| Formula | Space group | System | Theory | Remark | Result | measured |
|---|---|---|---|---|---|---|
| TiRh4 | I4/m, #87 | - | PBEsol | - | product of resistivity and electron mean free path in the ab plane 11.96 10⁻¹⁶ Ω m²; ρ_0 × λ (∥ c) 12.93 10⁻¹⁶ Ω m²; Poisson's ratio ν_H in the Hill approximation 0.285; polycrystalline longitudinal sound velocity 6.269 km/s; polycrystalline shear wave velocity 3.436 km/s; Debye temperature derived from elastic moduli 476.1 K | - |
| MgCdZn2S4 | I-42m, #121 | -1.5% uniaxial strain along [110] | PET-OMAD-S+D3(BJ) (machine-learned potential) | - | cell volume per atom 21 Å^3/atom | - |
| Ga3Al4P6Bi | R3m, #160 | - | LDA | - | electronic density of states near the Fermi level (within about 0.4 eV) 0.100 states/eV per atom | - |
| Sc7In | Fm-3m, #225 | - | PBEsol | - | ΔE_f -0.1 eV atom⁻¹ | - |
| ScCuRhSi2 | I-4m2, #119 | - | HSE06 | - | electronic density of states near the Fermi level (within about 0.2 eV) 0.491 states/eV per atom | - |
| hcp Sr | P63/mmc | - | LDA | - | electronic density of states near the Fermi level (within about 0.2 eV) 1.427 states/eV per atom; mean Fermi velocity ⟨v_F⟩ 2.252 10⁵ m/s | - |
| BeAg2TiSe4 | I-4 | - | r2SCAN | - | cell volume per atom 23 Å^3/atom | - |
| MgCd2Zn3Te6 | P3m1, #156 | - | r2SCAN | - | ΔE_f -0.6 eV atom⁻¹ | - |
| LaCo2GeSi | I4mm, #107 | - | HSE06 | - | calculated electronic band gap 0.0 eV | - |
| Al2Ga2P2AsSb | Pmm2, #25 | - | HSE06 | - | calculated electronic band gap 1.2 eV | - |
| Sc4Rh4TeS3 | P-43m, #215 | - | rev-vdW-DF2 | doubtful: it includes the strain energy of another functional's geometry | ΔE_f -1.0 eV atom⁻¹ | - |
| skippenite (Bi2Se2Te) | R-3m | +1.5% biaxial strain in the (0001) plane, other dimensions held | DD-r²SCANH | - | calculated electronic band gap 1.2 eV | unstrained Bi2Se2Te (alloy, R-3m): band gap 0.25 eV (ARPES at 10-80 K) |